First-principles data

Al$_3$Cu$_4$W (P4/mmm); r2SCAN; volume 13.0 Å³ per atom
chalcopyrite magnesium silicon nitride, at a pressure of 20 GPa; PBEsol; volume 9.6 Å³ per atom
Mo$_3$Ta$_2$Ti (P4/mmm); r2SCAN; volume 16.4 Å³ per atom
AlKO$_4$Zn$_2$ (I$\bar{4}$2m); r2SCAN+D4; volume 12.3 Å³ per atom
HfTe (P$\bar{6}$m2), at a pressure of 2 GPa; PET-OMat-S (machine-learned potential); volume 23.2 Å³ per atom
Al4La (I4/mmm); LDA; volume 20.3 Å³ per atom
AuCa$_2$P (R3m); PET-OMAD-S (machine-learned potential); volume 25.8 Å³ per atom
H$_4$PtSr$_2$ (I4/mmm); r2SCAN; volume 14.7 Å³ per atom
PbAs2Te4 (R-3m); optB88-vdW; volume 31.6 Å³ per atom
orthorhombic copper germanium selenide, (001) plane strained biaxially by +1%; PBEsol; volume 21.3 Å³ per atom [experiment: unstrained Cu2GeSe3 (Cc): volume 21.48 Å³/atom (293 K, diffraction)]
BiCa$_2$Rb$_2$Sb (P4mm), +3% [100] uniaxial strain; SevenNet-0 (machine-learned potential); volume 43.7 Å³ per atom
Al$_2$GeO$_4$ (Ama2); r2SCAN; volume 13.7 Å³ per atom
RbZnSbCl6 (P312); PET-OMAD-S+D3(BJ) (machine-learned potential); volume 28.8 Å³ per atom
SnGe3S4 (Pm); rVV10; volume 23.1 Å³ per atom
AlBN2 (Pmn21), -1.5% biaxial strain in the (001) plane; BEEF-vdW; volume 8.0 Å³ per atom
BaLaTe$_2$ (P4/mmm); r2SCAN; volume 38.3 Å³ per atom
ordered SrAg$_3$Al$_{0.5}$Ga$_{1.5}$ (P$\bar{6}$m2); SCAN+rVV10; volume 20.2 Å³ per atom
Li$_2$Se$_4$SnTh (P2/m), (001) plane strained biaxially by -2%; r2SCAN; volume 24.4 Å³ per atom
RuIn3 (P42/mnm), -1% biaxial strain in the (110) plane; PBEsol; volume 21.8 Å³ per atom
ordered Mg$_{0.5}$Cd$_{0.5}$SnP$_2$ (I$\bar{4}$); r2SCAN; volume 25.3 Å³ per atom
Ga$_2$LuPt$_2$Sr (P$\bar{3}$m1); HSE06; volume 21.6 Å³ per atom
wurtzite BP (P63mc); vdW-DF3-opt2; volume 11.7 Å³ per atom [experiment: BP (F-43m): volume 11.77 Å³/atom (diffraction)]
chalcopyrite cadmium tin arsenide, (110) plane strained biaxially by +0.8%; r2SCAN; volume 28.7 Å³ per atom
BeMg$_3$N$_2$O (P4/mmm); LDA; volume 9.9 Å³ per atom
Sn$_3$O$_4$ (tritin tetroxide) (Pbam); r2SCAN; volume 16.5 Å³ per atom
ZB gallium arsenide; PBEsol; volume 22.7 Å³ per atom [experiment: volume 22.59 Å³/atom (diffraction)]
B$_2$F$_2$O$_3$Pb (P31m); BEEF-vdW; volume 11.1 Å³ per atom
TlIO$_3$ (thallium(I) iodate) (R3m); LDA; volume 16.4 Å³ per atom
Pt$_3$Ti (I4/mmm); r2SCAN; volume 15.1 Å³ per atom [experiment: Pt3Ti (P-3m1): volume 14.61 Å³/atom (diffraction)]
S$_4$Se$_2$Sn$_3$ (C2/m), -3% [010] uniaxial strain; r2SCAN+D3(BJ); volume 23.9 Å³ per atom
Cl$_5$Cs$_2$OW (I4mm); PBEsol; volume 28.7 Å³ per atom
Cd3Zn3SeTe5 (P3m1), +3% uniaxial strain along [0001]; HSE06; volume 31.6 Å³ per atom